Simulation summary

As measured, VS (P63/mmc) has a volume of 14.21 Å³/atom (diffraction). At the r2SCAN+rVV10 level, VS in P63/mmc shows a volume per atom of 15.5 A^3/atom.